Calculated properties

Q: What does DFT-PBE give for C15 Al2Sc in Fd-3m?
A: The atomic volume is 18.2 Å³/atom.

Task: estimate the PBE+D3(BJ) result for tantalum platinum sulfide (TaPtS4) in P2/m (P = 2 GPa).
Answer: atomic volume 18.3 Å³/atom

Task: estimate the PET-MAD-S 1.6 (machine-learned potential) result for Cd2Hg2SSeTe2 in Pmm2.
Answer: atomic volume 31.3 Å³/atom

Q: What does DFT-PBEsol give for gallium aluminum oxide (GaAlO3) in R32 (+0.5% biaxial strain parallel to (0001))?
A: The atomic volume is 9.2 Å³/atom.

Experimentally, unstrained MnTiO3 (R-3) has a volume of 10.89 Å³/atom (diffraction).
Q: What does MACE-MPA-0 (machine-learned potential) give for manganese metatitanate-II (-2.25% biaxial strain parallel to (0001))?
A: The atomic volume is 11.2 Å³/atom.

Q: What does DFT-PBEsol give for lanthanum bismuth aluminum oxide (LaBiAl2O6) in P42/mcm (-3% biaxial strain parallel to (001))?
A: The atomic volume is 10.4 Å³/atom.

In the lab, CdTe (F-43m) shows a volume of 34.01 Å³/atom (diffraction).
Task: estimate the DFT (r2SCAN) result for rock-salt cadmium(II) telluride in Fm-3m.
Answer: atomic volume 28.2 Å³/atom

Q: What does PET-OMat-S (machine-learned potential) give for Mn5FeSn2 intermetallic in Amm2 (-1% uniaxial strain parallel to [010])?
A: The atomic volume is 13.0 Å³/atom.